Crystal & Space group & System & Functional & Remark & Result & measured \\
\hline
Sc2Al & P63/mmc & - & rVV10 & - & magnetic moment 0.00 μB/atom & - \\
GdNi & Cmcm & - & revPBE+D3 & in its own antiferromagnetic order & magnetic moment 0.00 μB/atom & saturation moment per atom = 3.7 μB (bulk magnetization) \\
orthorhombic GdFeO3 & - & - & PBEsol & without LO-TO splitting & ω_max(Γ) 558 cm^-1 & highest zone-centre phonon = 640.5 cm⁻¹ (powder, 80 K, Raman) \\
P-phase NaNbO3 & - & - & MS2 & - & mean atomic volume 11.8 Å3/atom & volume = 11.88 Å³/atom (diffraction) \\
antimonselite (Sb2Se3) & - & on the r2SCAN+rVV10 structure & r2SCAN0 & - & calculated Eg^dir 2.13 eV & smallest direct gap = 1.22 eV \\
Hg3Se2Br2 & C2/m & - & PBE & - & ΔEf -0.37 eV atom⁻¹ & - \\
B2 TmZn & - & - & PBEsol, at 300 K with vibrations, on the crystal relaxed again in that & - & mean atomic volume 20.9 Å3/atom & volume = 21.70 Å³/atom (diffraction) \\
benitoite (BaTiSi3O9) & - & - & revPBE+D3 & - & calculated bandgap 3.24 eV & - \\
SiI4 & Pa-3 & - & r2SCANh & - & calculated bandgap 3.91 eV & - \\
LuNiSi3 & Cmmm & - & HSE06 & - & mean atomic volume 15.6 Å3/atom & - \\
zinc-blende InSb & F-43m & - & PBE & - & longitudinal acoustic velocity (vL) 3.41 km/s; transverse sound velocity 1.91 km/s; Debye temperature 189 K & longitudinal speed of sound = 3.4 km/s, transverse speed of sound = 1.91 km/s (293 K), Debye temperature = 203 K (referred to 0 K) \\
RbAuCl4 & C2/c & - & r2SCANh & - & mean atomic volume 29.8 Å3/atom & volume = 29.33 Å³/atom (diffraction) \\